First-principles data

r2SCAN+SOC gives Y2Rh3Ge [R-3m] an E_f of -0.94 eV/atom.
SOGGA11 gives Ta4Au [I4/m] a mean atomic volume of 18.3 Å3/atom.
SOGGA predicts that Rb5H4Cl [Immm] has a low-frequency dielectric constant of 9.3.
HSE06 predicts that ZnGa2O4 (zinc gallate) [Imma] has a calculated direct gap Eg,dir of 3.368 eV.
RPA@r2SCAN gives Nb2AlC [R3m] an E_f of -0.59 eV/atom.
HSE06 gives KCdSbI5Br [P1] a calculated E_gap of 3.14 eV.
PBEsol gives TaGaAl2 [I4/mmm] an electron-phonon resistivity at 300 K of 22.6 μΩ cm.
PET-OMat-S (machine-learned potential) gives NaNiO2 (sodium nickel oxide) [P2_1/c] a min. optical phonon freq. at Γ (imag. as negative) of 145.2 cm⁻¹.
HSE06 predicts that PtCu2 [P-3m1] has a min. optical phonon freq. at Γ (imag. as negative) of 76.71 cm⁻¹.
LDA predicts that CaMoO4 (calcium molybdate) [P2_1/c] has a mean atomic volume of 32.6 Å3/atom. Experimentally, CaMoO4 (I41/a) has a volume of 12.99 Å³/atom (298 K, diffraction).
MACE-MPA-0 (machine-learned potential) gives CsLiSe [P-6m2] a mean atomic volume of 31.5 Å3/atom.
r2SCAN gives ZnGa2SnN4 [I-4] a directionally averaged hole effective mass (harmonic mean) of 0.358 mₑ.
PBEsol gives SrMgAg2 [R-3m] a θD from elastic constants of 214.2 K.
r2SCAN gives SrMg2Sb2 [I4/mmm] an E_f of -0.80 eV/atom.
MS1 predicts that KCd2InTe2Se2 [Fmm2] has a directionally averaged hole effective mass (harmonic mean) of 0.461 mₑ.
LDA gives LiAg2NbSe4 [P-42m] (remark: doubtful) a directionally averaged hole effective mass (harmonic mean) of 0.675 mₑ.
LDA gives KLiZrF6 [P312] an elastic stiffness coefficient c33 of 36.37 GPa, an elastic stiffness coefficient c44 of 19.58 GPa, a ν (Hill average) of 0.316, a polycrystalline P-wave velocity of 4.109 km s⁻¹, a transverse sound velocity vt of the polycrystalline aggregate of 2.131 km s⁻¹ and a θD from elastic constants of 289.1 K.
PBEsol predicts that BaSb2O6 (barium antimonate) [P4/mmm] (+2% (001) biaxial strain) (remark: without LO-TO splitting) has a highest phonon wavenumber at q = 0 (without LO–TO splitting) of 844 cm⁻¹.
HSE06 gives Au2Sb [Fm-3m] a DOS near EF (about ±0.2 eV) of 0.286 states/eV per atom and a mean Fermi velocity ⟨vF⟩ of 11.56 10⁵ m/s.
PBEsol predicts that HfNiSi2 [P4/nmm] has an E_f of -0.71 eV/atom.
r2SCAN gives MgScCu4 [F-43m] an a of 7.002 Å, a D_calc of 6.259 g/cm3, a mean nearest-neighbor separation of 2.611 Å and an avg. distance from Cu to its 6 NNs of 2.476 Å.
CHGNet 0.3.0 (machine-learned potential) gives hexagonal vanadium disilicide (+1.2% uniaxial deformation along [11-20]) (remark: without LO-TO splitting) a highest phonon wavenumber at q = 0 (without LO–TO splitting) of 325 cm⁻¹.
LDA predicts that HfMnRuRh [F-43m] has a mean atomic volume of 14.5 Å3/atom.
PBEsol predicts that V2CoC [R3m] has a calculated E_gap of 0.00 eV.
PET-OMat-S (machine-learned potential) predicts that Ag2SiSe3 [P21/c] (-3.6% uniaxial strain along [010], other dimensions held) has a min. optical phonon freq. at Γ (imag. as negative) of 18.34 cm⁻¹.
HSE06 gives ZnZr3N [Pmmm] a mean atomic volume of 17.7 Å3/atom.
PBEsol predicts that CaPtSi2 [P6_3/mmc] has an arithmetic mean of the Voigt and Reuss shear moduli of 35.14 GPa, a Young's modulus (Voigt–Reuss–Hill average) of 91.76 GPa, an elastic stiffness coefficient c11 of 187.0 GPa, an elastic stiffness coefficient c12 of 149.1 GPa, an elastic stiffness coefficient c13 of 43.01 GPa and an elastic stiffness coefficient c33 of 58.83 GPa.
PBEsol gives LiZrRuSb [F-43m] (remark: without LO-TO splitting) a highest phonon wavenumber at q = 0 (without LO–TO splitting) of 389 cm⁻¹.
HSE06 predicts that NbWMo4 [Cmmm] has a min. optical phonon freq. at Γ (imag. as negative) of 158.8 cm⁻¹.
r2SCAN+rVV10 predicts that Al2GaB6 [R-3m] has a DOS near EF (about ±0.2 eV) of 0.118 states/eV per atom.
PET-OMAD-S (machine-learned potential) predicts that MgPtSi [F-43m] has a compression modulus of 117 GPa.
PBEsol gives BeCd3Se2Te2 [C2] a compression modulus of 51 GPa.